Simulation summary

Calculations on Cs6AlSb3 (P21/m) with HSE yield an a-axis length of 11.06 Å, a cell length b of 6.570 Å and a lattice constant c of 12.83 Å. When Cs6AlSb3 (P21/m) is measured, a = 10.845, b = 6.507, c = 12.707 Å (diffraction structure determination, on the paper's own axes). With optB88-vdW, we obtain for the (1 0 0) facet of Pd2CuIn (I4/mmm) (thickness t = 4.1 Å) (remark: doubtful) a WF of 4.88 eV. With vdW-DF-C09, we obtain for the (001) surface of Sr5Sn2 (C2/c) (8.4 Å film) an ionisation energy of 1.99 eV. Calculations on B2 ErZn (Pm-3m) with SOGGA yield a near-Fermi-level density of states (DOS, window half-width ≈ 0.2 eV) of 2.805 states/eV per atom, a mean Fermi speed of 1.048 10⁵ m/s, a near-EF spin polarization of -77.30 % and a maximum site-projected spin moment of 2.450 Bohr magnetons. Calculations on Sr7CaRu4Ga4 (R3m) with r2SCAN+D3(BJ)-ATM (remark: doubtful: it includes the strain energy of another functional's geometry) yield an E_f of -0.21 eV/atom. Calculations on the (0 1 0) facet of Ag2SnTiS4 (Pmn21) (thickness t = 13.1 Å) with DFT-LDA yield a conduction band minimum below the vacuum level of 4.75 eV. Calculations on a neutral germanium self-interstitial (Ge(i)) in Ge2C (I41/amd) (30-site supercell, μ_C at the C-rich limit) with GGA-PBEsol yield an E_f of 1.49 eV. With PET-OMat-S (machine-learned potential), we obtain for a neutral boron vacancy (V(B)) (site 4 of 4) in B6N5P (Pmm2) (pure-element reservoirs, 48-atom supercell) an E_f of -0.59 eV. With GGA-PBEsol, we obtain for a neutral F vacancy in CsPbF3 (R3c) (30-atom cell, from the pure elements) an E_f of 5.01 eV. With vdW-DF-cx, we obtain for a molybdenum-for-arsenic substitution (Mo(As)) in Co2AsO4Cl (P21/m) (substitution level 1/4) (remark: doubtful: it includes the strain energy of another functional's geometry) a substitution energy E_sub of -3.63 eV. With HSE06+D3, we obtain for BiSb3SeTe5 (Pm) a V/N of 31.9 A^3/atom. With DFT-LDA, we obtain for an iridium-for-tantalum substitution (Ir(Ta)) in M-YTaO4 (substitution level 1/4) a computed E_LUMO − E_HOMO of 0.000 eV.